First-principles data

According to PBE+D3(BJ), Bi$_3$SbTe$_6$ in Cm has a lattice constant a of 20.23 Å, a lattice constant b of 4.349 Å, a lattice constant c of 7.541 Å, a density of 7.637 g/cm³, a mean distance to the nearest neighbour of 3.064 Å and a β of the conventional cell of 97.09 °.

According to PBE, KHInBP2O9 in P-1 has a lattice constant a of 5.352 Å, a lattice constant b of 8.454 Å, a lattice constant c of 8.495 Å, a density of 3.265 g/cm³, a mean distance to the nearest neighbour of 1.574 Å and a mean distance from K to its 10 nearest neighbours of 3.011 Å.

At the r2SCAN level, S at the N position (S$_{N}$) (site 5 of 6) in Sc$_3$InGa$_2$N$_6$ in P3m1 (1 in 24) shows a lattice constant a of 3.172 Å, a lattice constant c of 15.39 Å, a mean distance from the doped site to its 6 nearest neighbours of 2.388 Å and a change in volume per atom of 2.422 %.

According to PBEsol, Heusler MnCo$_2$Si has a lattice constant a of 5.577 Å, a density of 7.694 g/cm³, a mean distance to the nearest neighbour of 2.415 Å and a shortest distance between two atoms of 2.415 Å. Measurements on it find a = 5.62 Å (diffraction).